HSE06 predicts that a vanadium-for-tin substitution in Ca1 O6 Sn2 Sr1 (Pmn21) (1 in 8) has a computed maximum gap around the Fermi energy of 3.017 eV, a computed occupied-unoccupied gap of 3.017 eV, a total spin magnetic moment of the cell of 1 Bohr magnetons and a largest single-site spin moment (m_max) of 0.855 Bohr magnetons.
PBEsol+D3(BJ) gives Cd2 S1 Se4 Zn3 (R3m) a computed maximum gap around the Fermi energy of 0.699 eV and a computed occupied-unoccupied gap of 0.699 eV.
TPSSh predicts that a neutral oxygen vacancy defect (2-fold site) in O3 Pb1 Ti1 (P21/m) (30-atom cell) (remark: doubtful) has a computed maximum gap around the Fermi energy of 1.878 eV.
Experiment gives undoped PbSe0.5Te0.5 (alloy, Fm-3m) a band gap of 0.3 eV (300 K, optical gap). HSE06 gives a sulfur-for-selenium substitution in Pb2 Se1 Te1 (Pmm2) (1 in 8) a computed maximum gap around the Fermi energy of 0.871 eV and a computed occupied-unoccupied gap of 0.871 eV.